Simulation summary

Task: estimate the PBEsol result for trigonal SnBiBr (P3m1) (under 1 GPa pressure).
Answer: density of states within about 0.2 eV of the Fermi level 0.419 states/eV per atom and mean Fermi velocity 8.241 10⁵ m/s

When MgTe (F-43m) is measured, the band gap is 3.5 eV (quoted in the Experimental column of Table 1).
Q: What does PBE0 give for MgTe (F-43m)?
A: The computed smallest direct gap is 4.053 eV.